Simulation summary

TPSS run on Ga2Se2Te (I41md), -3% biaxial strain in the (110) plane finished: mean atomic volume = 28.6 A^3/atom [experimental value: unstrained Ga2Se2Te (I41md): volume = 28.26 Å³/atom (diffraction)]
MS0 run on Ba₂Te₂SeS (#1), +2.4% biaxial strain parallel to (001) finished: mean atomic volume = 38.1 A^3/atom
rVV10 run on Ar (argon) (#194), 3 GPa finished: mean atomic volume = 26.7 A^3/atom
DFT-LDA run on CuZn₃Te₄ (#215), +2% biaxial strain parallel to (110) finished: mean atomic volume = 26.9 A^3/atom